Calculated properties

| crystal | symmetry | theory | calculated energy gap [eV] | observed |
|---|---|---|---|---|
| Al₂Na₂Sb₃ | #14 | HSE06 hybrid DFT | 1.22 | - |
| FeC₂O₆ | #147 | HSE06 hybrid DFT | 0.00 | - |
| MgCaSi | #62 | HSE06 hybrid DFT | 0.29 | band gap 0.26 eV (photoemission) |
| TaNb14Ir | Cmmm | r2SCAN meta-GGA | 0.00 | - |
| InLa₅S₄ | #87 | HSE06 hybrid DFT | 0.00 | - |
| ordered Ta₂.₅Nb₂.₅Ir | #12 | r2SCAN meta-GGA | 0.00 | - |
| Au₃K₅Rb₂O₂ | #139 | r2SCAN meta-GGA | 0.79 | - |
| BaAsF₅ | #57 | HSE06 hybrid DFT | 6.74 | - |